DFT results

Compound & Space group & Case & Theory & Remark & Result & expt. \\
\hline
Sc$_{4}$BC & Imma & (1+1) SL & PET-MAD-S 1.6 (machine-learned potential) & - & volume per atom 19 Å^3/atom & - \\
rock-salt TiN & Fm-3m & - & PBEsol & - & volume per atom 9 Å^3/atom & volume = 9.51 Å³/atom (diffraction) \\
CrW3 & Immm & - & SevenNet-0 (machine-learned potential) & - & enthalpy of formation -0.1 eV/atom & - \\
Mg$_{2}$NiAl & P6$_{3}$/mmc & - & r²SCAN-L & doubtful: it includes the strain energy of another functional's geometry & enthalpy of formation -0.2 eV/atom & - \\
Cs$_{6}$TeSe$_{5}$ & P31m & - & N12-SX & - & onset energy of strong light absorption (abs. coeff. 10/μm) 4.261 eV; R(589 nm) 10.62 %; refractive index n (λ = 589 nm) 1.966; 589 nm extinction coefficient 0.002; refractive index n (λ = 193 nm) 1.495; 193 nm extinction coefficient 1.412 & - \\
FeNi$_{5}$ & Cmmm & - & EAM (force field) & - & modulus of rigidity (Hill average) 75.21 GPa; E$_{VRH}$ 196.1 GPa; Poisson's ratio (Hill) 0.304; longitudinal wave velocity of the polycrystalline aggregate 5.516 km/s; v$_{t}$ (polycrystal) 2.928 km/s; elastic-constant Debye temperature T$_{D}$ 437.8 K & - \\
AgNi & Cmmm & - & PET-OMat-S (machine-learned potential) & - & enthalpy of formation 0.2 eV/atom & - \\
Rb2ZrI6 & Fm-3m & - & PBEsol & - & enthalpy of formation -1.4 eV/atom & - \\